First-principles data

crystal & space group & method & result & experiment \\
\hline
rhombohedral KCd(NO2)3 & R3, no. 146 & r2SCAN & mean atomic volume 13.7 Å³/atom & volume = 13.80 Å³/atom (diffraction) \\
Co2CrGe & Fm-3m & r2SCAN & bare Drude plasma energy 3.32 eV; energy of the lowest plasmon mode 18.27 eV; absorptance averaged over the solar spectrum in the opaque limit 50 %; visible light transmission (VLT) through a 10 nm film 18 %; average interband ε₂ between 800 and 2500 nm 18 & - \\
InGaO2 & R-3m & r2SCAN & average Bader charge of In 0.66 e; average Bader charge of Ga 1.98 e; average Bader charge of O -1.32 e & - \\
monoclinic CdS2O7 (cadmium disulfate) & P2_1/c, no. 14 & r2SCAN & Pugh's ductility index (B/G) 1.37; longitudinal wave speed c_L 3.44 km s⁻¹; transverse sound velocity 2.09 km s⁻¹; average speed of sound 2.31 km s⁻¹; characteristic Debye temperature Θ 285 K; minimum lattice thermal conductivity κ_min 0.73 W/mK & - \\
orthorhombic lanthanum cobalt phosphide (La3Co4P4) & Immm, no. 71 & r2SCAN & average Bader charge of La 1.50 e; average Bader charge of Co -0.12 e; average Bader charge of P -1.01 e & - \\
tetragonal WNi6Pd intermetallic & P4/mmm, no. 123 & r2SCAN & density of states at the Fermi level with spin-orbit coupling 0.51 per eV per atom & - \\
trigonal strontium platinum vanadium oxide (SrPtV2O8) & P-3m1, no. 164 & r2SCAN & shear modulus G 20.6 GPa; E 57.0 GPa; Poisson's ratio 0.39; ρ_calc 4.78 g cm⁻³; bulk modulus B 81.7 GPa; universal anisotropic index 5.3 & - \\
orthorhombic erbium osmium boride (ErOsB4) & Pbam, no. 55 & r2SCAN & ratio of absorption cross-section to particle volume for a small sphere suspended in water at wavelengths of 400 to 700 nm 11 μm²/μm³; ratio of absorption cross-section to particle volume for a small sphere suspended in water at wavelengths of 700 to 1350 nm 6.8 μm²/μm³ & - \\